DFT results

With DFT (r2SCAN), we obtain for orthorhombic MnCrS₂ (Pmma) a cell volume per atom of 17 Å³/atom.
With DFT (r2SCAN), we obtain for KSiBO4 (Cm) a cell volume per atom of 12 Å³/atom.
With DFT (PBE), we obtain for CuSn2P2 (R-3m) a cell volume per atom of 21 Å³/atom.
With r2SCAN+U, we obtain for rhombohedral Ba₃BiMnF₅ (R-3m) a cell volume per atom of 23 Å³/atom.
With r2SCAN+U, we obtain for rhombohedral Li₃Mn₄O₈ (R-3m) a cell volume per atom of 10 Å³/atom.
With r2SCAN+rVV10, we obtain for monoclinic Sr₂BC₂N₂(CN) (Cm) a cell volume per atom of 16 Å³/atom.
With r2SCAN+rVV10, we obtain for hexagonal LiCdP (P6₃mc) a cell volume per atom of 19 Å³/atom.
Calculations on tetragonal Ti₂VCo₆Ge₃ (I4/mmm) with DFT (r2SCAN) yield a cell volume per atom of 12 Å³/atom.
Calculations on Li3Rh5Ir4 (Imm2) with DFT (PBE) yield a cell volume per atom of 14 Å³/atom.
Calculations on tetragonal RbCuC₂ (P4/mmm) with DFT (r2SCAN) yield a cell volume per atom of 25 Å³/atom. As measured, it has a volume of 24.47 Å³/atom (diffraction).
Calculations on monoclinic Mn₃SiN₄ (P2₁) with DFT (r2SCAN) yield a cell volume per atom of 10 Å³/atom.
With r2SCAN+rVV10, we obtain for cubic NpPd₂Te (Fm-3m) a cell volume per atom of 20 Å³/atom.
With r2SCAN+U, we obtain for monoclinic ScWO₄ (Cm) a cell volume per atom of 12 Å³/atom.
Calculations on MnO(OH) (Pmn21) with r2SCAN+U yield a cell volume per atom of 9 Å³/atom. In experiments on MnO(OH) (Pnma), the volume is 8.72 Å³/atom (diffraction).
Calculations on tetragonal SrMoO₄ (P4/nbm) with DFT (r2SCAN) yield a cell volume per atom of 15 Å³/atom. In the lab, SrMoO4 (I41/a) shows a volume of 14.59 Å³/atom (diffraction).
Calculations on tetragonal SrMnN₂ (I-42d) with DFT (PBEsol) yield a cell volume per atom of 13 Å³/atom.
Calculations on trigonal MnGeTe₃ (P-31m) with DFT (r2SCAN) yield a cell volume per atom of 30 Å³/atom.
With DFT (r2SCAN), we obtain for tetragonal NbVAs (P4/nmm) a cell volume per atom of 15 Å³/atom.
With r2SCAN+U, we obtain for orthorhombic Gd₃FeO₆ (Cmc2₁) a cell volume per atom of 14 Å³/atom.
With DFT (r2SCAN), we obtain for NaFe2Zn2As3 (P2/c) a cell volume per atom of 19 Å³/atom.
With DFT (r2SCAN), we obtain for orthorhombic TlSrBr₃ (Pnma) a cell volume per atom of 37 Å³/atom.
With DFT (PBE), we obtain for orthorhombic BaBi₂F₈ (I222) a cell volume per atom of 15 Å³/atom.
Calculations on cubic FeNiSi₂ (Fm-3m) with DFT (r2SCAN) yield a cell volume per atom of 11 Å³/atom.
Calculations on orthorhombic KBaP₅ (Imm2) with r2SCAN+rVV10 yield a cell volume per atom of 29 Å³/atom.